Calculated properties

## NbAs (I4_1md, tetragonal), same cell size and shape as NbP
PBE results
elastic modulus C44: 95.28 GPa
isotropic Poisson ratio (VRH): 0.314
longitudinal wave velocity of the polycrystalline aggregate: 6.708 km/s
S-wave velocity of the polycrystalline material: 3.494 km/s
Debye temperature derived from elastic moduli: 462.1 K
experimental value: unstrained NbAs (Weyl semimetal phase, I41md): Debye temperature 450 K (single crystal, calorimetric, thermal relaxation calorimetry)

## AlB2-type MgB2 (P6/mmm)
PET-OMAD-S (machine-learned potential) results
elastic modulus C44: 67.89 GPa
isotropic Poisson ratio (VRH): 0.185
longitudinal wave velocity of the polycrystalline aggregate: 10.84 km/s
S-wave velocity of the polycrystalline material: 6.740 km/s
Debye temperature derived from elastic moduli: 1045 K
experimental value: Poisson's ratio 0.183 (ceramic, resonant ultrasound spectroscopy), Debye temperature 965 K (polycrystal, calorimetric)

## MgSiPAs (R3m)
PET-MAD-S 1.6 (machine-learned potential) results
elastic modulus C44: 21.99 GPa
isotropic Poisson ratio (VRH): 0.322
longitudinal wave velocity of the polycrystalline aggregate: 5.476 km/s
S-wave velocity of the polycrystalline material: 2.804 km/s
Debye temperature derived from elastic moduli: 330.9 K

## InAuO2 (R-3m, rhombohedral), same cell size and shape as AgInO2
MACE-MPA-0 (machine-learned potential) results
elastic modulus C44: 30.32 GPa
isotropic Poisson ratio (VRH): 0.336
longitudinal wave velocity of the polycrystalline aggregate: 4.146 km/s
S-wave velocity of the polycrystalline material: 2.062 km/s
Debye temperature derived from elastic moduli: 275.9 K